DFT results

When OsMgSrO4 (I4mm) is calculated with MACE-MPA-0 (machine-learned potential), the softest optical mode frequency at q = 0 (negative if unstable) is -213.9 1/cm. We ran MACE-MPA-0 (machine-learned potential) on Li3Mn2La (P6/mmm) (remark: not the ground state; without LO-TO splitting) and found that its highest-frequency Γ mode without LO–TO splitting is 471 1/cm. When PbI2 (layered hexagonal, P-3m1) is measured, the highest zone-centre phonon is 94.1 cm⁻¹ (film, 300 K, Raman). When 12R-PbI2 (R-3m) is calculated with rVV10 (remark: without LO-TO splitting), the highest-frequency Γ mode without LO–TO splitting is 122 1/cm. We ran r²SCAN on GaB3N3P (Cm) and found that its theoretical minimum direct energy gap is 1.560 eV. We ran r2SCANh on ordered Al0.25In0.75As (P-43m) and found that its theoretical minimum direct energy gap is 0.973 eV. When rutile-type CaBr2 (P42/mnm) (-1% uniaxial strain along [110]) is calculated with GGA-PBEsol, the mean ε_trans is 0.210 %. When TiVO4 (I-4m2) (+2.4% biaxial strain in the (001) plane) is calculated with r²SCAN, the net magnetization is 0.17 μ_B/atom. We ran r²SCAN on Na2GeO2 (P212121) (in the Na2SnO2 lattice) and found that its theoretical E_g is 2.95 eV. We ran GGA-PBE on Sn2PbMgO6 (R3) and found that its effective mass of electrons is 0.69 m_0. When Mn4TaSc (P-6m2) (+1.6% (0001) biaxial strain) is calculated with PET-OMat-S (machine-learned potential), the mean atomic volume is 13.6 Å3/atom. As measured, unstrained Fe0.6Ni0.4 (alloy, Fm-3m) has an ordered moment of 2.44 μB (polycrystal, for Fe, 298 K, disordered, neutron scattering). We ran GGA-PBEsol on Ni2Fe3 (P4/mmm) (+2% (001) biaxial strain) and found that its density of states within about 0.2 eV of the Fermi energy is 0.702 states/eV per atom, its spin polarization around the Fermi energy is -31.70 %, its maximum site-projected spin moment is 2.577 μB and its mean biaxial stress (tension positive) is 4.178 GPa. When Al2Ga3InN6 (R3) (+1.5% (0001) biaxial strain) is calculated with DFT-LDA, the effective mass of electrons is 0.19 m_0. When ScYN2 (P4/mmm) (-4.5% axial strain along [100] at fixed cross-section) is calculated with GGA-PBE, the theoretical E_g is 0.00 eV. When ordered Sc0.5In0.5N (P3m1) is calculated with GGA-PBEsol (remark: doubtful), the m_h* (harmonic average over directions) is 0.594 m_0. We ran GGA-PBE on AlGa2As2Sb (Cm) (-0.75% [001] uniaxial strain) and found that its a-axis lattice constant is 13.83 Å, its b is 4.184 Å, its lattice parameter c is 5.843 Å, its mass density is 4.745 g/cc, its average nearest-neighbor distance ⟨d_NN⟩ is 2.513 Å and its shortest Ga–neighbor distance in the first coordination shell is 2.494 Å. Experimentally, Sb2Te3 (R-3m) has a volume of 31.97 Å³/atom (302 K, diffraction). We ran DFT-LDA on Sb2Te3 (R-3m) and found that its mean atomic volume is 30.5 Å3/atom. When ordered Sn1.5Ge1.5N4 (C2) (+1% [100] uniaxial strain) is calculated with GGA-PBE, the effective mass of electrons is 0.11 m_0. We ran PET-OMat-S (machine-learned potential) on Cr4CdCoO8 (F-43m) (remark: not the ground state) and found that its bulk modulus B_0 is 160 GPa. We ran GGA-PBEsol on In4O4SSe (Pmmm) (remark: doubtful) and found that its density of states within about 0.2 eV of the Fermi energy is 0.025 states/eV per atom. We ran GGA-PBEsol on Al5CuAg4 (P-6m2) (-0.75% [0001] uniaxial strain) and found that its mean ε_trans is 0.214 %. When NbScBa2O6 (Amm2) is calculated with GGA-PBE, the heat of formation is -3.08 eV atom⁻¹. In the lab, Cd0.25Zn0.75O (alloy, P63mc) shows a band gap of 2.46 eV (film, near-band-edge luminescence). We ran GLLB-SC on ordered Cd0.25Zn0.75O (Cm) (+1% [100] uniaxial strain) and found that its theoretical minimum direct energy gap is 1.647 eV. We ran GGA-PBEsol on ordered ZnS0.5Se0.5 (R3m) and found that its theoretical E_g is 1.42 eV. When SnInAg (Cm) (-1% (010) biaxial strain) is calculated with PET-MAD-S 1.6 (machine-learned potential) (remark: doubtful), the energy relative to the unstrained structure is 0.989 meV atom⁻¹ and the mean biaxial stress (tension positive) is -0.729 GPa.